Simulation summary

Q: What does WC give for monoclinic Sr-Ca-Bi compound SrCaBi$_3$ (C2/c) (remark: doubtful: it includes the strain energy of another functional's geometry)?
A: The ΔH$_f$ is -0.71 eV atom⁻¹.

Task: estimate the r2SCAN+SOC result for trigonal Pb$_2$Sn$_2$CdTe$_5$ (lead tin cadmium telluride) (P3m1).
Answer: ΔH$_f$ -0.37 eV atom⁻¹

Measurements on MgZn2O3 (alloy, P63mc) find a band gap of 3.99 eV (film, optical transmission).
Task: estimate the DD-RSH-CAM result for tetragonal MgZn$_2$O$_3$ (magnesium zinc oxide) (I4/mmm) (at p = 3 GPa).
Answer: theoretical energy gap 4.87 eV

Q: What does GW (G₀W₀@r2SCAN) give for triclinic ordered BaTeSe$_{0.5}$S$_{0.5}$ (P1)?
A: The theoretical energy gap is 1.84 eV.

Task: estimate the PBEsol result for Cd5HgSe4Te2 (P3m1).
Answer: Voigt–Reuss–Hill shear modulus 13.78 GPa, polycrystalline Young's modulus (Hill) 37.68 GPa, elastic constant C$_{11}$ 66.36 GPa, elastic constant C$_{12}$ 40.60 GPa, elastic constant C$_{13}$ 33.42 GPa and elastic constant C$_{33}$ 76.66 GPa

Q: What does HSE06 give for orthorhombic Li$_4$AuNI$_2$ (Immm)?
A: The lowest ω$_{opt}$(Γ) (< 0 if imaginary) is -94.98 cm-1.

Q: What does r2SCAN give for rhombohedral SnHfO$_3$ (tin hafnium oxide) (R3m)?
A: The ΔH$_f$ is -2.79 eV atom⁻¹.

Task: estimate the r2SCAN result for TiCoGe (P-62m) (+1.2% biaxial strain in the (0001) plane) (remark: doubtful; without LO-TO splitting).
Answer: highest phonon wavenumber at q = 0 (without LO–TO splitting) 312 cm-1